Calculated properties

At the DFT (PBEsol) level, Ba3PSb (Pmmn) shows a volume of 38.2 A^3/atom.
According to DFT (PBEsol), Cr5Ga2C3 (R-3m) (under 8 GPa) has a volume of 9.9 A^3/atom.
According to rev-vdW-DF2, In2Si4O11 (P-1) has a volume of 15.0 A^3/atom.
At the PET-OMAD-S (machine-learned potential) level, ordered Pb2SnS1.5Se1.5 (Cm) ((100) in-plane biaxial strain of -0.5%) shows a volume of 26.3 A^3/atom.
Experiment gives unstrained Ga2Se2Te (I41md) a volume of 28.26 Å³/atom (diffraction). At the hybrid DFT (HSE06) level, Ga2Se2Te (I4_1md) ((001) in-plane biaxial strain of -0.75%) shows a volume of 29.1 A^3/atom.
At the r2SCAN+rVV10 level, La2Co2Pb (R-3m) shows a volume of 29.0 A^3/atom.
At the DFT (r2SCAN) level, BaZrSn2O6 (P4mm) shows a volume of 14.3 A^3/atom.
At the HSE06+D3 level, C4Br4S3 (P-1) (under 1 GPa) shows a volume of 22.4 A^3/atom.
According to DFT (LDA), Pt5Cu (P4/mmm) has a volume of 14.2 A^3/atom.
In the lab, C5H10N2O6 (P21) shows a volume of 9.01 Å³/atom (80 K, diffraction). According to r2SCAN+D3(BJ), C5H10N2O6 (P2_1) has a volume of 8.7 A^3/atom.
According to DFT (r2SCAN), SnGe11Si2 (R3m) (under 4 GPa) has a volume of 22.0 A^3/atom.
According to DFT (PBEsol), BaAuZn2Pb (I4mm) has a volume of 24.3 A^3/atom.
As measured, CoSe (P63/mmc) has a volume of 15.12 Å³/atom (diffraction). At the DFT (r2SCAN) level, CoSe (P4_2/mmc) shows a volume of 17.2 A^3/atom.
According to PET-OMAD-S (machine-learned potential), HgMg2S2Te (P3m1) (+1% uniaxial strain parallel to [0001]) has a volume of 26.6 A^3/atom.
At the hybrid DFT (HSE06) level, Ir4Rh4Zn4Al3Ge (P-42m) shows a volume of 13.3 A^3/atom.
According to DFT (r2SCAN), A-site-ordered perovskite YCr4Cu3O12 (remark: doubtful) has a volume of 9.5 A^3/atom.
At the PET-OMat-S (machine-learned potential) level, LaMn2GeSi (I4mm) ((001) in-plane biaxial strain of +1%) shows a volume of 17.7 A^3/atom.
According to DFT (r2SCAN), Y2PdMn3Ga4 (P-4m2) has a volume of 18.6 A^3/atom.
At the HSE12s level, CuAuSn (I4/mmm) (+2% biaxial strain in the (001) plane) shows a volume of 18.8 A^3/atom.
According to DFT (r2SCAN), Nb3ZrBi2P2 (P3m1) has a volume of 20.2 A^3/atom.
In experiments on MoGe2 (Pnma), the volume is 15.65 Å³/atom (diffraction). According to SCAN, MoGe2 (P6_222) has a volume of 14.9 A^3/atom.
At the CHGNet 0.3.0 (machine-learned potential) level, Fe3CoMn2 (C2/m) ((001) in-plane biaxial strain of +0.8%) shows a volume of 10.6 A^3/atom.
According to MACE-MPA-0 (machine-learned potential), Sb2InSn (Cmmm) has a volume of 28.9 A^3/atom.
At the DFT (PBEsol) level, ordered CdPbSSe0.5Te0.5 (Amm2) shows a volume of 30.7 A^3/atom.